| Compound | Symmetry | System | lab value | Functional | Remark | Result |
|---|---|---|---|---|---|---|
| hexagonal MoWS2Te2 | P-6m2 | -1.5% biaxial strain in the (0001) plane | - | PBE+D3(BJ) | - | lattice constant a 3.258 Å; lattice constant c 13.05 Å; calculated density 8.292 g/cm³; mean nearest-neighbour distance 2.558 Å; shortest Te–neighbor distance in the first coordination shell 2.685 Å; maximum distance from Te to its first-shell neighbors 2.685 Å |
| trigonal CdMnSeTe | P3m1 | - | - | GGA-PBEsol | doubtful: it includes the strain energy of another functional's geometry | E_f -0.22 eV per atom |
| orthorhombic ZrTaC2 | Pmm2 | - | - | GGA-PBE | - | volume 12.6 Å³/atom |
| YLuO3 | P3m1 | +0.8% uniaxial strain along [0001] | - | GGA-PBEsol | - | lowest zone-centre optic mode frequency (negative when imaginary) 121.3 cm-1; average electronic part of the relative permittivity 4.433; orientationally averaged refractive index in the long-wavelength limit 2.106; optical birefringence (extraordinary minus ordinary) -0.041 |
| Pb5C3Ge2 | P3m1 | at 1 GPa | - | optB86b-vdW | - | N(E) within ~0.2 eV of EF 0.209 states/eV per atom |
| trigonal HfSSe | P3m1 | - | - | PBE+D3(BJ) | - | E_f -1.52 eV per atom |
| shandite-type Co3Sn2S2 | - | no spin | Co3Sn2S2 (R-3m): band gap 0 eV (a metal, no gap) | GGA-PBEsol | - | computed energy band gap 0.00 eV |
| cubic MoRe | Pm-3m | - | Mo0.5Re0.5 (alloy, β (bcc), Im-3m): Debye temperature 320 K (calorimetric) | PET-OMAD-S (machine-learned potential) | - | Debye temperature ΘD from the average sound velocity 325.1 K |
| trigonal Ag3Cu4Al3 | P3m1 | - | - | r²SCAN | - | volume 14.4 Å³/atom |
| cubic Fe2AuGa | Fm-3m | - | - | GGA-PBEsol | - | magnetic moment per atom 1.11 μB per atom |
| trigonal Ga3PNSb | P3m1 | - | - | PET-OMAD-S (machine-learned potential) | without LO-TO splitting | ω_max(Γ) 543 cm-1 |
| orthorhombic SiO2 | Ima2 | +1% biaxial strain in the (001) plane | unstrained SiO2 (P3221): volume 12.55 Å³/atom (diffraction) | GGA-PBEsol | - | volume 18.6 Å³/atom |
| tetragonal Pb2CaTa3O9 | P4/mmm | - | - | MACE-MPA-0 (machine-learned potential) | - | lowest zone-centre optic mode frequency (negative when imaginary) -86.84 cm-1 |
| sudburyite (PdSb) | P63/mmc | at 4 GPa | - | GGA-PBEsol | - | (V − V0)/V0 -2.985 % |
| trigonal BeZnSeTe | P3m1 | - | - | r²SCAN | - | computed min. direct gap 1.720 eV |
| VSnSe4 | - | 2D form | - | GGA-PBEsol | - | lattice constant a 3.476 Å; unit-cell parameter b 6.578 Å; mean nearest-neighbour distance 2.522 Å; height difference Δz between the highest and lowest atoms 3.120 Å; shortest Se–neighbor distance in the first coordination shell 2.469 Å; maximum distance from Se to its first-shell neighbors 2.722 Å |
| orthorhombic GaAlNP | Pmm2 | - | - | r²SCAN | without LO-TO splitting | ω_max(Γ) 579 cm-1 |
| orthorhombic MgTiGeO5 | Amm2 | +1.2% biaxial strain in the (010) plane | - | GGA-PBEsol | - | lattice constant a 10.00 Å; unit-cell parameter b 3.637 Å; lattice constant c 9.848 Å; calculated density 4.169 g/cm³; mean nearest-neighbour distance 1.886 Å; shortest Mg–neighbor distance in the first coordination shell 1.971 Å |
| tetragonal ordered Hf0.2Zr0.8S2 | I4/m | - | - | SevenNet-0 (machine-learned potential) | - | GH 27.45 GPa; Young's modulus (Voigt–Reuss–Hill average) 76.87 GPa; elastic stiffness constant C11 188.8 GPa; elastic stiffness constant C12 105.5 GPa; elastic stiffness constant C13 91.17 GPa; elastic stiffness constant C33 203.7 GPa |
| 10H-ZnS | P63mc | +1.5% biaxial strain in the (0001) plane | unstrained ZnS (phase not stated): band gap 3.6 eV (bulk) | HSE06@PBE | - | computed energy band gap 3.23 eV |
| tetragonal BiOBr | P4/nmm | +1.5% uniaxial strain along [100] | unstrained BiOBr (P4/nmm): smallest direct gap 3.0 eV (293 K, optical absorption) | r2SCAN+D4 | - | computed min. direct gap 2.706 eV |
| beta-GaAlO3 | - | - | - | LDA | - | orientationally averaged effective hole mass (harmonic average) 4.029 m_0 |
| cubic La2CuTiO6 | Fm-3m | - | - | MACE-MPA-0 (machine-learned potential) | - | E_f -2.82 eV per atom |
| CaTiO2Te | P3m1 | - | - | GGA-PBE | - | volume 16.8 Å³/atom |